Simulation summary

[r²SCAN] BiIr2SbZr2 (space group No. 6): volume = 22 Å³ per atom
[r²SCAN] CuRhSr3 (space group No. 11): volume = 32 Å³ per atom
[r²SCAN] Ac2MgYb (space group No. 225): volume = 37 Å³ per atom
[r²SCAN] Fe4TiW (space group No. 216): volume = 13 Å³ per atom
[r²SCAN+rVV10] Ba8NiAg2 (space group C2/m): volume = 49 Å³ per atom
[r²SCAN] Ca6Pd2N (space group P21/c): volume = 26 Å³ per atom
[r²SCAN] Cu2DyLuO2Se2 (space group No. 99): volume = 16 Å³ per atom
[r²SCAN] HfWMn (space group Imma): volume = 16 Å³ per atom
[r²SCAN] Au2BaPuSn2 (space group No. 164): volume = 28 Å³ per atom
[r²SCAN] Sc9Sn3N2 (space group P-3m1): volume = 19 Å³ per atom
[r²SCAN+U+rVV10] I6MnPu (space group No. 162): volume = 40 Å³ per atom
[r²SCAN+rVV10] C9H7ClN2O2 (space group P-1): volume = 11 Å³ per atom; vs experimental value: volume = 11.33 Å³/atom (295 K, diffraction)
[r²SCAN] Ag2Cr2NiS6 (space group No. 12): volume = 20 Å³ per atom
[r²SCAN] Ba3AmTa2O9 (space group P-3m1): volume = 15 Å³ per atom
[r²SCAN] AuGa4Pd (space group No. 141): volume = 18 Å³ per atom
[r²SCAN] Ni2Sc2Zn (space group No. 15): volume = 16 Å³ per atom
[r²SCAN] Ga4MgV2 (space group No. 139): volume = 16 Å³ per atom
[r²SCAN] Ag2BaZn (space group No. 166): volume = 26 Å³ per atom
[r²SCAN] TaRu2Au (space group P4/mmm): volume = 15 Å³ per atom
[r²SCAN+rVV10] C12H23BrO3 (space group No. 2): volume = 8 Å³ per atom
[r²SCAN] Zr3Rh4As4 (space group Pm): volume = 18 Å³ per atom
[r²SCAN+U] AlNd2O6V (space group No. 14): volume = 11 Å³ per atom
[r²SCAN] F6GaRb2Tl (space group No. 225): volume = 18 Å³ per atom
[r²SCAN+rVV10] C9H20O4S2 (space group No. 2): volume = 8 Å³ per atom
[r²SCAN+rVV10] C10H18N2O6Zn2 (space group No. 14): volume = 8 Å³ per atom
[r²SCAN+U] MnO8Sc2Te (space group No. 65): volume = 11 Å³ per atom
[r²SCAN] Mg6NiAg5 (space group Immm): volume = 17 Å³ per atom
[r²SCAN] Rb2Mg(SeO4)2·6H2O (space group No. 14): volume = 12 Å³ per atom
[r²SCAN] Gd4NCl5 (space group C2/m): volume = 23 Å³ per atom
[r²SCAN+U+rVV10] Cu3F12NpTl2 (space group No. 166): volume = 17 Å³ per atom
[r²SCAN] Ce2CoS5Zr (space group No. 36): volume = 21 Å³ per atom
[r²SCAN+rVV10] AgBr4Li2Rb (space group No. 121): volume = 28 Å³ per atom